Computed values

Ga4P2AsSb (space group Cm)
functional: PET-OMat-S (machine-learned potential)
G_VRH: 39.07 GPa
Young's modulus (Voigt–Reuss–Hill average): 96.40 GPa
Hill-averaged Poisson ratio: 0.234
Vickers hardness predicted by an empirical model: 5.899 GPa
longitudinal sound speed in the polycrystalline material: 4.886 km s⁻¹
transverse elastic wave velocity in the polycrystal: 2.880 km s⁻¹

ZrN (space group No. 194), -0.5% isotropic strain within the (11-20) plane
functional: PET-MAD-S 1.6 (machine-learned potential)
ΔE vs. the undeformed cell: 1.006 meV/atom
average in-plane stress (tensile positive): -2.784 GPa

zinc-blende CdS
functional: PET-OMat-S (machine-learned potential)
remark: without LO-TO splitting
top zone-centre optical mode: 217 cm-1
experiment: CdS (F-43m): highest zone-centre phonon 246 cm⁻¹ (film, 4.1 nm, 100 K, in situ resonant Raman)

M'-YTaO4 (space group No. 13), +1% strain applied along the [001] axis
functional: revPBE
theoretical smallest direct gap: 4.448 eV
experiment: unstrained YTaO4 (C2/c): band gap 5.0 eV (transmittance)

TiNbAlC (space group No. 164), +3.6% strain along the [0001] axis, no transverse cell relaxation
functional: r2SCAN meta-GGA
mean nearest-neighbour distance: 2.354 angstrom
d_min(Ti–first shell): 2.124 angstrom
largest Ti–ligand distance in the first coordination shell: 2.124 angstrom

Y3TaO7 (space group No. 65)
functional: DFT (PBE)
formation energy per atom: -3.39 eV/atom

ErLiH2F2 (space group No. 160), at 8 GPa
functional: PET-OMat-S (machine-learned potential)
V/N: 10.6 Å³/atom

SnHgTeSe, sheet, +1.5% uniaxial strain in its plane, at right angles to a shortest lattice vector, other dimensions held
functional: PET-OMat-S (machine-learned potential)
ΔE vs. the undeformed cell: 1.420 meV/atom
2D uniaxial stress σ (positive in tension): 0.680 N/m

H2MnO2, sheet, +2% biaxial strain in its plane
functional: HSE06 hybrid DFT
net magnetic moment μ: 1.00 μB/atom

YMnGe2O7 (space group Cmme)
functional: PBE+U
net magnetic moment μ: 0.00 μB/atom

HgBiO2 (space group P63/mmc)
functional: PBE+D3
N(E) within ~0.2 eV of EF: 0.562 states/eV per atom

HfVO4 (space group No. 7), -3% biaxial strain in (001), no Poisson relaxation
functional: PET-OMat-S (machine-learned potential)
ΔE vs. the undeformed cell: 30.91 meV/atom
average in-plane stress (tensile positive): -16.03 GPa